DFT results

(1 0 0) SnMgO2 surface (P4/nmm), film thickness 6.2 Å
functional: PBE
calculated minimum vertical band gap: 2.002 eV

α-Ga2O3 (R-3c), (0001) surface, 6.8 Å film
functional: HSE06@PBE
calculated minimum vertical band gap: 4.564 eV
lab value: bulk Ga2O3 (α (corundum), R-3c): smallest direct gap 5.3 eV

(1 1 0) GeSiO4 surface (C222_1), film thickness 5.0 Å
functional: WC
calculated minimum vertical band gap: 4.232 eV

HfZrO4 (P21/c), (010) surface, 9.7 Å film
functional: HSE06@PBE
calculated minimum vertical band gap: 6.057 eV

AlIn2Ga3As6 (P31m)
functional: RPBE
calculated minimum vertical band gap: 0.332 eV

(1 1 0) Ba3ZnP2S surface (P4/mmm), film thickness 16.5 Å
functional: HSE06@PBE
calculated minimum vertical band gap: 1.039 eV

(0 0 1) trirutile magnesium tantalate surface, film thickness 13.8 Å
functional: PBE0@PBE
calculated minimum vertical band gap: 5.413 eV
lab value: bulk MgTa2O6 (P42/mnm): band gap 4.28 eV (absorption edge in optical transmission)

1T-HfSe2 (P-3m1), sheet, 3 layers
functional: WC
calculated minimum vertical band gap: 1.362 eV
lab value: bulk HfSe2 (1T, P-3m1): smallest direct gap 2.02 eV (reflectivity)

BiSbTe3 (R3m)
functional: RPBE+D3
remark: doubtful: the gap is so narrow that the bands may be crossed or inverted
calculated minimum vertical band gap: 0.107 eV

(11-20) InGa2Al2Sb5 surface (R3m), film thickness 6.6 Å
functional: r2SCAN0+D4
remark: doubtful: the step to a band edge, which was taken from another method's bands, may not hold here
calculated minimum vertical band gap: 1.486 eV

ScGaAlN3 (P3m1)
functional: HSEsol
calculated minimum vertical band gap: 3.257 eV

In2GaAs2Sb (Imm2), (010) surface, 12.9 Å film
functional: PBEsol
calculated minimum vertical band gap: 0.522 eV

pyrite-type SnO2 (Pa-3), (001) surface, 5.1 Å film
functional: RPBE
calculated minimum vertical band gap: 1.230 eV
lab value: SnO2 (P42/mnm): band gap 3.5 eV (n-type electrode)

(1 1 0) 3C-silicon carbide surface, hydrogen-terminated film, 7.7 Å thick
functional: HSE06@PBE
calculated minimum vertical band gap: 3.144 eV
lab value: bulk SiC (cubic, F-43m): smallest direct gap 6.0 eV (300 K)

GaAsP2Se6 (R3)
functional: HSE06@PBE
calculated minimum vertical band gap: 1.359 eV

Hf3ZrSe8 (P2/m)
functional: HSE06
calculated minimum vertical band gap: 1.026 eV

(10-10) KTlCl2 surface (P-3m1), film thickness 3.7 Å
functional: PBE+D4
calculated minimum vertical band gap: 3.370 eV

In3PAsSb (Imm2), (100) surface, 4.4 Å film
functional: vdW-DF-cx
calculated minimum vertical band gap: 1.025 eV

(11-20) CuPt-type InAlP2 surface, film thickness 6.1 Å
functional: PBE+D3(BJ)
calculated minimum vertical band gap: 0.673 eV
lab value: Al0.5In0.5P (alloy, F-43m): smallest direct gap 2.61 eV (film, 6e+17 carriers per cm³, p-type cladding layer in laser structure, photoreflectance)

(0 1 0) GeSi2N4 surface (P2_1/m), film thickness 5.9 Å
functional: PBE0@PBE
calculated minimum vertical band gap: 3.627 eV

(0 0 1) pyrite platinum diphosphide surface, film thickness 11.4 Å
functional: HSE06@PBE
remark: doubtful: the step to a band edge, which was taken from another method's bands, may not hold here
calculated minimum vertical band gap: 0.392 eV

(11-20) wurtzite aluminum nitride surface (P6_3mc), film thickness 9.4 Å
functional: PBE
calculated minimum vertical band gap: 2.935 eV
lab value: bulk AlN (wurtzite, P63mc): band gap 6.2 eV (300 K, direct)

Hg2Zn3S4Se (R3m), (11-20) surface, 4.0 Å film
functional: HSE06
calculated minimum vertical band gap: 2.873 eV

(11-20) InGa2Al2As5 surface (R3m), film thickness 8.1 Å
functional: PBE
calculated minimum vertical band gap: 1.383 eV